Q: What does r2SCAN give for L21 Co2FeAl (+2.4% (110) biaxial strain)?
A: The density of states within about 0.2 eV of the Fermi level is 0.370 states/eV per atom, the mean Fermi velocity is 4.913 10⁵ m/s, the spin polarisation near the Fermi level is 1.21 %, the largest spin moment on one atom is 2.976 μB, the orbital moment of the most magnetic element is 0.038 μB and the energy relative to the unstrained cell is 16.88 meV/atom.
Experiment gives CoFe0.5Al0.5 (Pm-3m) an ordered moment of 2.68 μB (film, 10 nm, for Fe, 300 K, XMCD sum rules).

Q: What does HSE06 give for Ca2AlBiO6 (Fm-3m)?
A: The calculated band gap is 2.4 eV.

Q: What does AM05 give for Co3Ni (R-3m)?
A: The volume is 10 Å³ per atom.

Q: What does PBEsol give for Cs2Hg2Br2I3Cl (Pm)?
A: The volume is 43 Å³ per atom.

Task: estimate the PET-OMat-S (machine-learned potential) result for Mo2W7 (P-3m1).
Answer: shear modulus (Hill average) 137.6 GPa, Young's modulus (Hill average) 355.5 GPa, elastic constant C11 463.7 GPa, elastic constant C12 190.5 GPa, elastic constant C13 198.0 GPa and elastic constant C33 457.8 GPa

Q: What does BEEF-vdW give for Y2Ni3SnGe4 (P-4m2) (remark: doubtful: it includes the strain energy of another functional's geometry)?
A: The formation energy is -0.5 eV per atom.

Q: What does PBEsol give for Ru3AgCo3 (R3m)?
A: The density of states within about 0.2 eV of the Fermi level is 1.267 states/eV per atom, the spin polarisation near the Fermi level is -16.99 % and the largest spin moment on one atom is 1.505 μB.

Task: estimate the HSE06 result for LiGeP (R3m).
Answer: calculated smallest direct gap 2.042 eV and hole mass (harmonic mean over directions) 0.422 m_e

Q: What does PBEsol give for ErIrSi3 (I4mm)?
A: The volume is 17 Å³ per atom.

Task: estimate the RPA@r²SCAN result for InBN2 (P-6m2).
Answer: formation energy 1.2 eV per atom

Q: What does PET-OMat-S (machine-learned potential) give for MoRuCo (P6_3/mmc)?
A: The bulk modulus is 268 GPa.

Q: What does PBEsol+D3 give for Ba3SiS4O (R3m)?
A: The calculated smallest direct gap is 2.819 eV.

Q: What does PET-OMat-S (machine-learned potential) give for Cd2HgZn2Te5 (R3m) (ordering with R3m symmetry, 30% of pairs unlike)?
A: The bulk modulus is 37 GPa.

Task: estimate the SevenNet-l3i5 (machine-learned potential) result for Rb2TeO2F4 (I4/m).
Answer: formation energy -2.1 eV per atom

Q: What does PBEsol give for Ru5Pt2Si2Ge2 (P3m1)?
A: The density is 11.35 g/cm³, the mean distance to the nearest neighbour is 2.475 Å, the lattice constant a is 4.079 Å, the lattice constant c is 11.14 Å and the mean distance from the Pt site to its first shell of neighbours is 2.793 Å.

Task: estimate the LDA result for C6H6N2O2Te (P-1).
Answer: hole mass (harmonic mean over directions) 2.302 m_e